ordered CdSe$_{0.25}$S$_{0.75}$ (P$\bar{4}$3m, No. 215) was studied in PBE0, where its computed energy gap equals 2.59 eV.
In the lab, bulk LiNbO3 (R3c) shows an optical gap of 3.8 eV (single crystal, approximate, absorption edge at 330 nm). A (10$\bar{1}$1) slab of ilmenite-type LiNbO$_{3}$ (d$_{slab}$ = 13.0 Å) was studied in HSE06@PBE, where its computed energy gap equals 5.57 eV.
Within HSE06@PBE, ordered ZnTe$_{0.25}$Se$_{0.75}$ (P$\bar{4}$3m, No. 215) is found to have a computed energy gap of 2.05 eV.
Within PBEsol, ordered Zr$_{0.5}$Ti$_{0.5}$Ge (P$\bar{6}$m2, No. 187) is found to have a computed energy gap of 0.00 eV.
ordered Hf$_{0.5}$Zr$_{0.5}$O$_{2}$ (Pc, No. 7) was studied in HSE06@PBE, where its computed energy gap equals 5.91 eV.
As measured, Bi2Te3 (rhombohedral tetradymite, R-3m) has a band gap of 0.13 eV (earlier experiments). Bi$_{2}$Te$_{3}$ (C2/m, No. 12) was studied in PBE+D3(BJ), where its computed energy gap equals 0.32 eV.
A 2D form of SnMgO$_{2}$ (Aem2, No. 39) (3-layer-thick film) was studied in HSE06@PBE, where its computed energy gap equals 1.92 eV.
Within HSE06@PBE, BiSb$_{3}$SeTe$_{5}$ (Cm, No. 8) is found to have a computed energy gap of 0.61 eV.
Within rev-vdW-DF2, a 2D form of Sn$_{2}$GeSe$_{6}$ (C2/m, No. 12) (2-layer-thick film) is found to have a computed energy gap of 0.19 eV.
Experiment gives YTaO4 (C2/c) an optical gap of 5.0 eV (single crystal, absorption edge from Tauc plots of polarized transmittance). M-type YTaO$_{4}$ was studied in HSE06@PBE, where its computed energy gap equals 5.92 eV.
YIn$_{2}$N$_{3}$ (Immm, No. 71) was studied in PW91, where its computed energy gap equals 0.28 eV.
Within r2SCAN, a (10$\bar{1}$0) slab of ZrVC$_{2}$ (R$\bar{3}$m, No. 166) (d$_{slab}$ = 5.4 Å) is found to have a computed energy gap of 0.00 eV.
Within WC, a 2D form of Mn$_{2}$AsPS$_{6}$ is found to have a computed energy gap of 0.20 eV.
Within PBEsol, the (11-20) surface of LaRu3SiSb (P-6m2) (11.5 Å film) is found to have a computed energy gap of 0.00 eV.
Within r2SCAN, the (100) surface of In2GaSb3 (Imm2) (4.5 Å film) is found to have a computed energy gap of 1.24 eV.
Experimentally, bulk NaPb3 (cubic, Pm-3m) has a band gap of 0 eV (a metal, no gap). Within r2SCAN, a (111) slab of L12 NaPb$_{3}$ (d$_{slab}$ = 14.0 Å) is found to have a computed energy gap of 0.00 eV.
TiVMo2S8 (P-1) was studied in r²SCAN+rVV10, where its computed energy gap equals 0.00 eV.
ordered Al$_{0.25}$In$_{0.75}$As$_{0.25}$Sb$_{0.75}$ (R3m, No. 160) was studied in r2SCAN, where its computed energy gap equals 0.39 eV.
Within PBE, ordered Na$_{0.5}$Li$_{0.5}$NbO$_{3}$ (R3, No. 146) is found to have a computed energy gap of 4.02 eV.
In experiments on bulk CuInS2 (tetragonal, I-42d), the band gap is 1.5 eV (direct). The (110) surface of chalcopyrite CuInS2 (I-42d) (7.8 Å film) was studied in r2SCAN, where its computed energy gap equals 0.97 eV.
A (110)-cut slab of CdSe (around 9 angstroms thick, outermost selenium swapped out for tellurium) was studied in PBE, where its computed energy gap equals 1.22 eV.
In experiments on Si0.5Ge0.5 (alloy, amorphous), the optical gap is 1.45 eV (film, hydrogenated a-Si,Ge:H, about 50 at.% Ge, glow discharge, Tauc plot). A (110) slab of zincblende Si$_{0.5}$Ge$_{0.5}$ (F$\bar{4}$3m, No. 216) (hydrogen-terminated film, 5.9 Å thick) was studied in PBEsol, where its computed energy gap equals 1.44 eV.
Within PBEsol, a (001)-cut slab of Co$_{3}$Pd$_{2}$ (thickness ≈ 8 Å, indexed as {210} in the underlying cubic cell, Ni substituted for the outermost Pd) is found to have a computed energy gap of 0.00 eV.
Within r²SCAN+rVV10, a (110)-cut slab of CoAl (around 10 angstroms thick, outermost aluminum swapped out for platinum) is found to have a computed energy gap of 0.00 eV.
A (11$\bar{2}$0) slab of BiInAsSb (R3m, No. 160) (d$_{slab}$ = 4.1 Å) was studied in PBE (remark: doubtful: the gap is so narrow that the bands may be crossed or inverted), where its computed energy gap equals 0.14 eV.
Within PBEsol, ScGaO$_{3}$ (C2/m, No. 12) is found to have a computed energy gap of 3.43 eV.
ordered GeS$_{0.5}$Te$_{0.5}$ (Cm, No. 8) was studied in GLLB-SC, where its computed energy gap equals 1.19 eV.
The (010) surface of BaSrCuO3 (Imm2) (4.0 Å film) was studied in PBEsol, where its computed energy gap equals 0.00 eV.
Within LDA, a (010) slab of ordered Ta$_{0.5}$Nb$_{0.5}$Bi (Imm2, No. 44) (d$_{slab}$ = 5.8 Å) is found to have a computed energy gap of 0.00 eV.
Within r²SCAN+D3(BJ), Sc3InGa2N6 (R3) is found to have a computed energy gap of 2.27 eV.
Within PBEsol, a (10$\bar{1}$0) slab of LaPd$_{2}$Zn (P6$_{3}$/mmc, No. 194) (d$_{slab}$ = 11.4 Å) is found to have a computed energy gap of 0.00 eV.
Within PBE+D3(BJ), ordered Zr$_{0.5}$Ti$_{0.5}$SnS$_{4}$ (P2, No. 3) is found to have a computed energy gap of 0.26 eV.